Computed values

formula  space group  system  method  remark  result  measured
orthorhombic InCl  #63  -  r2SCAN+rVV10  -  heat of formation -0.99 eV per atom  InCl (II): formation enthalpy = -44.5 kcal/mol, or -0.965 eV/atom (298 K)
Ge-doped GaAs (1×10¹⁴ cm⁻³) under +0.3% strain  -  -  VASP (r2SCAN)  the next with an even envelope  separation from the next energy level 12.3 meV  -
Si–Si dimer bearing H3C– on the left atom and –CH3 on the right  -  -  VASP (PBE, initial state)  -  right-atom Si 2p core level shift 0.07 eV  -
orthorhombic AlSbO4  #30  -  r2SCAN+rVV10  -  net spin moment 0.00 Bohr magnetons per atom  -
−2%-strained Si(111) terminated with H, OH and SH in a 1:1:1 ratio  -  -  DFT (PBEsol)  -  grafting energy -0.347 eV per site  -
Ta4SiSb2  I4/mcm  (110) surface  r2SCAN meta-GGA  on (110), with the saddle 0.20 eV below the gas  ΔE‡_diss from H2(g) (r²SCAN) 0.00 eV  -
hexagonal ReB2  P63/mmc  interstitial H  r2SCAN meta-GGA  -  binding energy Eb of one inserted H atom -1.09 eV; volume occupied by a single inserted H atom 2.6 Å3; change in total magnetic moment of the cell on adding one H atom 0.00 Bohr magnetons  -
ThCr2Si2-type Co2PrP2(001) surface  -  -  r2SCAN meta-GGA  -  r2SCAN molecular adsorption energy of CH4 -0.18 eV  -
orthorhombic RuTaH  #51  -  r2SCAN+rVV10  -  heat of formation -0.23 eV per atom  -
HfO2: monoclinic HfO2 with 1 C and 4 H added, in charge state +2, structure 1f9fdb  -  -  Ours   (PBEsol)  -  energy difference ΔE with respect to the starting configuration 0.47 eV  -
GaSbO4  I41md  -  r2SCAN+rVV10  -  V/N 10.7 Å³/atom  -
Ir2Sb  Fd-3m  (211) surface  DFT (PBE)  -  vacuum work function 4.58 eV  -
fcc Ac(331) surface  -  -  r2SCAN meta-GGA  -  specific surface energy 0.68 J/m^2  -
rhombohedral LaGeCl  #166  -  r2SCAN+rVV10  -  V/N 26.5 Å³/atom  -
TlAsTeO6  P312  -  r2SCAN meta-GGA  -  V/N 15.5 Å³/atom  -
orthorhombic TlI  -  -  HSE06 hybrid DFT  -  theoretical lowest direct bandgap 2.62 eV  band gap = 2.87 eV (single crystal, 2 K, polarised reflectance)
trigonal Sn4Rh  #152  -  r2SCAN meta-GGA  -  V/N 23.3 Å³/atom  -
TaO2Cl  Cmcm  -  r2SCAN+rVV10  -  net spin moment 0.00 Bohr magnetons per atom  -
cubic MoBaO3  -  -  r2SCAN meta-GGA  -  heat of formation -2.64 eV per atom  formation enthalpy = -289 kcal/mol (298 K)
Rh(111)-supported Cu3Ag overlayer (strain −1%)  -  -  Ours   (PBE)  -  center of the d band -2.20 eV; minimum site-exchange energy with the second layer 0.49 eV; ORR overpotential 1.53 V; hydrogen evolution overpotential 0.11 V  -
BaTi3S6  P-31m  (0001) surface  DFT (PBE)  -  specific surface energy 0.62 J/m^2  -
elpasolite BiAgCs2Br6  -  -  r2SCAN+rVV10  -  theoretical density 4.97 g cm⁻³; E_hull (compound itself excluded from the hull) -5 meV per atom; cohesive energy per atom 2.92 eV per atom  -
orthorhombic SnTi3LaSb3  #69  -  a learned potential, on slabs that it relaxed and DFT didn't  -  weighted surface energy ⟨γ⟩ from the Wulff construction (slabs optimised with an ML potential, not with DFT) 1.04 J/m^2; area fraction of the dominant facet family in the Wulff shape (MLIP-relaxed slabs, no DFT relaxation) 45 %; equilibrium crystal shape (ECS) flatness (slabs relaxed by ML potential, not DFT) 1.91; Wulff shape elongation (MLIP-relaxed slabs, no DFT relaxation) 1.01; Wulff shape sphericity (MLIP-relaxed slabs, no DFT relaxation) 0.87  -
hexagonal antiperovskite Ba3SbN  -  -  r2SCAN+rVV10  -  V/N 32.5 Å³/atom  -